Simulation summary

| compound | space group | method | remark | volume [Å³ per atom] | expt. |
|---|---|---|---|---|---|
| W3Li2 | I4/mmm | BEEF-vdW | - | 15.7 | - |
| BaGeAs2O8 | C2/m | SevenNet-l3i5+D3(BJ) (machine-learned potential) | - | 14.2 | - |
| FeV | C2/c | r2SCAN | doubtful | 12.4 | FeV (Pm-3m): volume 12.32 Å³/atom (diffraction) |
| HfTaF6 | Fm-3m | r2SCAN | doubtful: a missing or small moment may come from starting with too little spin, or none | 17.6 | - |